DFT results

* tetragonal RbCuO (I4/mmm, #139): PBEsol volume per atom 21 Å^3/atom; vs measured: volume = 22.04 Å³/atom (diffraction)
* tetragonal aluminum phosphide (P4₂/mnm, #136), biaxially strained by -1.5% in the (100) plane: PBEsol softest optical mode frequency at q = 0 (negative if unstable) 44.89 1/cm, orientationally averaged electronic relative permittivity ε_r,∞ 8.139, directionally averaged long-wavelength refractive index 2.853; vs measured: unstrained AlP (F-43m): electronic permittivity = 7.5 (300 K); unstrained AlP (zincblende, F-43m): refractive index = 3 (300 K)
* trigonal Hf₂PtSe₆ (P-3m1, #164), in the Hf₂PtS₆ lattice: r²SCAN+D3(BJ) softest optical mode frequency at q = 0 (negative if unstable) 31.64 1/cm
* trigonal GaAl₃N₄ (P3m1, #156): PBEsol on HSE06 bands+SOC mean mobility of electrons over crystal directions at 300 K 903.1 cm2/V·s, electron mobility perpendicular to the c axis at 300 K 1014 cm2/V·s, 300 K electron mobility along the crystallographic c-axis 681.8 cm2/V·s, hole mobility at 300 K averaged over x, y and z 25.07 cm2/V·s, μ_h (⊥ c, 300 K) 37.43 cm2/V·s, μ_h (∥ c, 300 K) 0.365 cm2/V·s; vs measured: Al0.75Ga0.25N (alloy, P63mc): electron mobility = 21.1 cm²/(V s) (film, 9.5e+18 carriers per cm³, n-type, Si-doped), electron mobility = 24 cm²/(V s) (film, 7.3e+18 carriers per cm³, n-type, Si-doped), electron mobility = 23.3 cm²/(V s) (film, 8.1e+18 carriers per cm³, n-type, Si-doped)